{"formula": "α-mercurous molybdate", "case": "uniaxially strained by +0.8% along [001]", "xc": "r2SCAN+rVV10", "largest O–ligand distance in the first coordination shell [Å]": 1.899, "mean transverse strain ε_trans [%]": -0.292}
{"formula": "zirconium nitride", "sg": "P63/mmc", "xc": "MACE-MPA-0 (machine-learned potential)", "elastic constant C44 [GPa]": 107.5, "VRH Poisson's ratio": 0.248, "isotropic aggregate VP [km/s]": 7.583, "aggregate shear-wave velocity VS [km/s]": 4.388, "ΘD (elastic) [K]": 628.5, "experimental value": "ZrN (B1, Fm-3m): Debye temperature 515 K (calorimetric, computed per mole of metal atoms, not per mole of all atoms, low-temperature specific heat); ZrN (Fm-3m): Poisson's ratio 0.26"}